Simulation summary

1. zirconium titanate (ZrTiO4) (No. 13), neutral vacancy on the Ti sublattice (V(Ti)), 36 atoms per supercell: PBEsol (remark: doubtful) total spin magnetic moment of the cell 4 μ_B
2. Rh2O3(II)-type indium sesquioxide: HSE06@PBE computed direct band gap 2.224 eV [experimental value: In2O3 (cubic bixbyite, Ia-3): band gap 2.7 eV (single crystal, photoemission)]
3. Ga2TeSe (No. 164), 2D sheet, 1 layer thick: r2SCAN+D3(BJ) electron effective mass 0.17 mₑ
4. InGaSeTe (No. 156): PBE+D3(BJ) bulk modulus B_0 28 GPa
5. InAlS3 (No. 155): r2SCAN+D3(BJ) computed electronic band gap 2.21 eV
6. Al2NP (R3m), (11-20) surface, 5.2 Å film: vdW-DF ionization potential (IP) 5.23 eV
7. carbon (C), Ge on a lattice site (Ge(C)) in a sheet, 1 in every 32 substituted: PBE+D3(BJ) ionization potential (IP) 4.57 eV
8. In2GaAlP4 (No. 8), neutral vacancy on the P sublattice (V(P)) (site 5 of 8), supercell size: 32 atoms, reference: pure elements: LDA (remark: doubtful: it includes the strain energy of another functional's geometry) E_form 2.33 eV
9. TiOCl (Pmmn), sheet, 1 layer: r2SCAN+rVV10 (remark: doubtful) work function φ 5.11 eV
10. cubic indium(III) nitride, Fe on the In site (Fe(In)), 1 in every 16 substituted: PBEsol total spin magnetic moment of the cell 4.926 μ_B, maximum atom-resolved spin moment 3.366 μ_B
11. WHfO4 (Pmn21), (100) surface, 6.1 Å film: r2SCAN CBM depth below vacuum 3.31 eV
12. tungsten monophosphide (WP) (No. 187), (11-20) facet, film thickness 11.3 Å: PBE (remark: doubtful: it includes the strain energy of another functional's geometry) specific surface energy 2.34 J m⁻²